Crystal & Space group & expt. & Functional & Result \\
\hline
TiVCrFe & #99 & - & r²SCAN & lightness (L*) 78; a* value 1; CIELAB b* (+ yellow, − blue) -2; C*$_{ab}$ 2 \\
Sc$_{3}$Ni$_{2}$ & #148 & - & r²SCAN & C$_{abs}$/V of a small sphere in water (400–700 nm) 17 μm²/μm³; C$_{abs}$/V of a small sphere in water (700–1350 nm) 5.5 μm²/μm³ \\
ordered Sc$_{2}$Mg$_{0.5}$Zn$_{0.5}$Ir & #166 & - & r²SCAN & spectral position of the reflectivity minimum 530 nm; reflectivity at the dip 37 % \\
WNi$_{4}$ & #87 & WNi4 (alloy, Fm-3m): Young's modulus 253 GPa (film, nanoindentation) & r²SCAN & shear modulus G 106 GPa; elastic modulus (E) 279 GPa; transverse contraction ratio 0.32; ρ$_{calc}$ 12.2 g/cc; bulk modulus 263 GPa; universal anisotropy index (5G_V/G$_{R}$ + K$_{V}$/K$_{R}$ − 6) 1.2 \\
HfAgZn & #187 & - & r²SCAN & average volume per atom 17.4 Å^3/atom \\
Sr$_{2}$Au$_{5}$Ga$_{3}$ & #115 & - & r²SCAN & real part of the dielectric constant at a wavelength of 633 nm -12; optical dielectric constant (imaginary part, 633 nm) 17 \\
PbCuAs$_{2}$O$_{7}$ & #14 & - & r²SCAN & minimum As–O interatomic distance 1.66 Å; minimum Cu–O interatomic distance 1.95 Å; minimum Pb–O interatomic distance 2.49 Å \\
TlPrIn$_{2}$I$_{6}$ & #146 & - & r²SCAN+rVV10 & In 5p PDOS per atom integrated over occupied states 1.0; I 5p PDOS per atom integrated over occupied states 5.3; occupied I 5p band center relative to the valence band maximum -2.10 eV \\